First-principles data

Crystal & Space group & Case & Functional & Result & experimental value \\
\hline
MnTiF6 & Fm-3m & +2% uniaxial strain along [111] & HSE06 & lattice constant a 7.964 Å; density 2.852 g/cm³; mean distance to the nearest neighbour 1.897 Å; shortest distance from Ti to its first shell of neighbours 1.866 Å; longest distance from Ti to its first shell of neighbours 1.866 Å; mean transverse strain -0.815 % & unstrained MnTiF6 (VF3 type, R-3c): density = 3.09 g/cm³ (powder, X-ray density) \\
AuAg2In & I-4m2 & - & r²SCAN & lattice constant a 4.264 Å; lattice constant c 8.070 Å; density 11.94 g/cm³; mean distance to the nearest neighbour 2.935 Å & - \\
AuSnAs & P3m1 & - & r²SCAN & lattice constant a 3.923 Å; lattice constant c 4.896 Å; density 9.938 g/cm³; mean distance to the nearest neighbour 2.724 Å & - \\
MoBr6 & R-3 & at 4 GPa & r²SCAN+rVV10 & lattice constant a 6.037 Å; lattice constant c 16.60 Å; density 5.471 g/cm³; mean distance to the nearest neighbour 2.444 Å; shortest distance from Mo to its first shell of neighbours 2.444 Å; longest distance from Mo to its first shell of neighbours 2.444 Å & - \\
TeS2 & R-3m & - & r²SCAN+rVV10 & lattice constant a 3.794 Å; lattice constant c 18.00 Å; density 4.255 g/cm³; mean distance to the nearest neighbour 2.681 Å; mean distance from Te to its 6 nearest neighbours 2.681 Å & - \\
CsAgBr2 & P4/nmm & - & r²SCAN & lattice constant a 5.305 Å; lattice constant c 10.25 Å; density 4.613 g/cm³; mean distance to the nearest neighbour 2.933 Å & - \\
antifluorite Rb2O & Fm-3m & - & HSE06 & lattice constant a 6.785 Å; density 3.976 g/cm³; mean distance to the nearest neighbour 2.938 Å; mean distance from Rb to its 4 nearest neighbours 2.938 Å & a = 6.742 Å (cubic), density = 4 g/cm³ \\
HfZrTiS6 & R3 & - & r²SCAN+D3(BJ) & lattice constant a 6.190 Å; lattice constant c 17.41 Å; density 4.398 g/cm³; mean distance to the nearest neighbour 2.467 Å; mean distance from S to its 3 nearest neighbours 2.509 Å & - \\
Li2PbGeS3Se & Cm & - & HSE06 & lattice constant a 8.033 Å; lattice constant b 9.232 Å; lattice constant c 6.136 Å; density 4.473 g/cm³; mean distance to the nearest neighbour 2.370 Å; β of the conventional cell 130.1 ° & - \\
L12 VIr3 & - & at 9 GPa & r²SCAN & lattice constant a 3.779 Å; density 19.32 g/cm³; mean distance to the nearest neighbour 2.672 Å; shortest distance from Ir to its first shell of neighbours 2.672 Å; longest distance from Ir to its first shell of neighbours 2.672 Å; change in volume -2.414 % & VIr3 (Pm-3m) at ambient pressure: a = 3.812 Å (diffraction) \\
MgSe & Cm & - & r²SCAN & lattice constant a 7.302 Å; lattice constant b 4.217 Å; lattice constant c 10.53 Å; density 3.261 g/cm³; mean distance to the nearest neighbour 2.574 Å; mean distance from Mg to its 4 nearest neighbours 2.575 Å & MgSe (phase not stated): density = 4.268 g/cm³ \\
MgSbSe2I & C2/m & - & r²SCAN & lattice constant a 13.54 Å; lattice constant b 4.058 Å; lattice constant c 10.35 Å; density 5.033 g/cm³; mean distance to the nearest neighbour 2.702 Å; β of the conventional cell 91.67 ° & - \\
GdScO2 & R-3m & at 8 GPa & GGA-PBEsol & lattice constant a 3.506 Å; lattice constant c 17.99 Å; density 6.093 g/cm³; mean distance to the nearest neighbour 2.041 Å; shortest distance from Gd to its first shell of neighbours 2.273 Å; longest distance from Gd to its first shell of neighbours 2.273 Å & - \\
Zr3S5Te & P3m1 & - & r²SCAN+D3(BJ) & lattice constant a 3.715 Å; lattice constant c 18.08 Å; density 4.314 g/cm³; mean distance to the nearest neighbour 2.599 Å; shortest distance from S to its first shell of neighbours 2.529 Å; longest distance from S to its first shell of neighbours 2.578 Å & - \\
SiTe2 & Ibam & -1.5% biaxial strain in the (001) plane & r²SCAN+D3(BJ) & lattice constant a 6.672 Å; lattice constant b 9.411 Å; lattice constant c 6.441 Å; density 4.653 g/cm³; mean distance to the nearest neighbour 2.521 Å; shortest distance from Si to its first shell of neighbours 2.521 Å & unstrained SiTe2 (phase not stated): density = 4.39 g/cm³ \\
Cu2ZnSiS2Se2 & Fmm2 & -2% biaxial strain in the (001) plane & HSE06 & lattice constant a 7.413 Å; lattice constant b 7.543 Å; lattice constant c 11.15 Å; density 4.714 g/cm³; mean distance to the nearest neighbour 2.246 Å; shortest distance from Zn to its first shell of neighbours 2.375 Å & - \\
PdAu2Zn2 & R-3m & at 1.5 GPa & r²SCAN & lattice constant a 4.299 Å; lattice constant c 14.33 Å; density 13.71 g/cm³; mean distance to the nearest neighbour 2.618 Å; shortest distance from Au to its first shell of neighbours 2.610 Å; longest distance from Au to its first shell of neighbours 3.266 Å & - \\
BaAgZn2Ga & Imm2 & at 4 GPa & r²SCAN & lattice constant a 4.589 Å; lattice constant b 4.652 Å; lattice constant c 9.916 Å; density 6.992 g/cm³; mean distance to the nearest neighbour 2.720 Å; shortest distance from Ag to its first shell of neighbours 2.607 Å & - \\
AcOH & R-3m & - & r²SCAN & lattice constant a 4.201 Å; lattice constant c 20.87 Å; density 7.622 g/cm³; mean distance to the nearest neighbour 2.563 Å & - \\
MgSnO3 & P21/m & -1.5% biaxial strain in the (001) plane & r²SCAN+D3(BJ) & lattice constant a 5.607 Å; lattice constant b 3.184 Å; lattice constant c 7.784 Å; density 4.770 g/cm³; mean distance to the nearest neighbour 1.960 Å; shortest distance from O to its first shell of neighbours 1.931 Å & - \\
Ga2BN2P & Imm2 & +1% uniaxial strain along [001] & r²SCAN & lattice constant a 3.198 Å; lattice constant b 9.289 Å; lattice constant c 4.720 Å; density 4.956 g/cm³; mean distance to the nearest neighbour 1.792 Å; shortest distance from P to its first shell of neighbours 1.992 Å & - \\
Hf2Sn & Cmmm & +1% biaxial strain in the (100) plane & r²SCAN & lattice constant a 4.423 Å; lattice constant b 14.31 Å; lattice constant c 4.115 Å; density 12.13 g/cm³; mean distance to the nearest neighbour 3.025 Å; shortest distance from Hf to its first shell of neighbours 3.021 Å & - \\
hexagonal-diamond Ge & P63/mmc & -1% uniaxial strain along [1-100] & r²SCAN & lattice constant a 3.968 Å; lattice constant c 6.607 Å; density 5.322 g/cm³; mean distance to the nearest neighbour 2.440 Å; shortest distance from Ge to its first shell of neighbours 2.440 Å; longest distance from Ge to its first shell of neighbours 2.468 Å & Ge (P63/mmc): a = 3.986, c = 6.577 Å (nanostructure, synchrotron X-ray diffraction); unstrained Ge (Fd-3m): density = 5.36 g/cm³ (298 K) \\
CaMg2PAs & Cm & - & r²SCAN & lattice constant a 7.428 Å; lattice constant b 4.290 Å; lattice constant c 7.033 Å; density 2.884 g/cm³; mean distance to the nearest neighbour 2.690 Å; mean distance from Ca to its 6 nearest neighbours 3.046 Å & - \\